First-principles data

Formula & Symmetry & Case & Method & Mean atomic volume [A^3/atom] & experiment \\
\hline
rock-salt ScSb & Fm-3m, cubic & - & PBE & 25.5 & volume 25.05 Å³/atom (diffraction) \\
MgCu2 & Fd-3m & - & EAM (force field) & 15.2 & volume 14.42 Å³/atom (diffraction) \\
rock-salt LaTe & - & under 4.5 GPa & PBEsol & 30.6 & LaTe (Fm-3m) at ambient pressure: volume 32.91 Å³/atom (diffraction) \\
rock-salt TiN & Fm-3m, cubic & - & PBE & 9.6 & volume 9.49 Å³/atom (diffraction) \\
B2 TiRu & Pm-3m & at 3 GPa & r2SCAN & 14.3 & TiRu (Pm-3m) at ambient pressure: volume 14.42 Å³/atom (diffraction) \\
tetragonal BaO2 & I4/mmm, tetragonal & ε_biax = -2.4% in the (001) plane & vdW-DF2 & 17.6 & unstrained BaO2 (I4/mmm): volume 16.33 Å³/atom (diffraction) \\
NaCl-type SrS & - & +0.5% axial strain in the [001] direction & PBEsol & 26.7 & unstrained SrS (Fm-3m): volume 27.14 Å³/atom (diffraction) \\
zinc-blende AlAs & F-43m & +1.5% uniaxial strain along [001] & PBE & 23.7 & unstrained AlAs (F-43m): volume 22.67 Å³/atom (diffraction) \\
ZB GaAs & - & under 6 GPa & PBE & 21.9 & GaAs (F-43m) at ambient pressure: volume 22.59 Å³/atom (diffraction) \\
rock-salt TiC & Fm-3m & - & LDA & 9.6 & volume 10.13 Å³/atom (diffraction) \\
rutile GeO2 & - & - & LDA & 9.4 & volume 9.26 Å³/atom (diffraction) \\
hcp Lu & - & under 4 GPa & r2SCAN & 26.9 & Lu (P63/mmc) at ambient pressure: volume 29.69 Å³/atom (diffraction) \\